Simulation summary

Mg<sub>4</sub>CuIn in #15; r2SCAN; V/N: 20.7 A^3/atom
Pa3NpN7 in Cmcm; r2SCAN; Bader volume averaged over Pa sites: 16.2 Å³; Bader volume averaged over Np sites: 15.2 Å³; Bader volume averaged over N sites: 13.0 Å³
La<sub>4</sub>GeSiSe<sub>2</sub> in #74; r2SCAN+rVV10; solar-weighted absorptance of an optically thick sample: 64 %; luminous transmittance of a 10 nm thick film: 48 %; energy width ΔE of the hyperbolic window: 0.00 eV; ⟨ε<sub>2</sub>^inter⟩ (800–2500 nm): 15
Y<sub>2</sub>AsSe in #123; r2SCAN; elastic constant C<sub>11</sub>: 152 GPa; elastic constant C<sub>12</sub>: 74.6 GPa; elastic constant C<sub>13</sub>: 24.4 GPa; elastic constant C<sub>33</sub>: 207 GPa; elastic constant C<sub>44</sub>: 39.0 GPa; elastic constant C<sub>66</sub>: 89.1 GPa
zircon-type praseodymium orthovanadate; HSE06 (remark: 4f levels left out); calculated E<sub>g</sub>^dir: 4.53 eV [measured: band gap = 3.06 eV (optical absorption)]
V<sub>5</sub>CrAl<sub>2</sub> in #139; r2SCAN; partial DOS of V 3d states at E<sub>F</sub> per eV and V atom: 0.71; partial DOS of Cr 3d states at E<sub>F</sub> per eV and Cr atom: 0.35; partial DOS of Al 3p states at E<sub>F</sub> per eV and Al atom: 0.053
CeCm(PO<sub>4</sub>)<sub>2</sub> in #119; r2SCAN+U; ΔH<sub>f</sub>: -3.29 eV per atom
Sr2RhPt3Sb4 in P-4m2; r2SCAN; Sb 5p PDOS per atom integrated over occupied states: 3.6; mean energy of the filled antimony 5p states measured from the Fermi level: -3.91 eV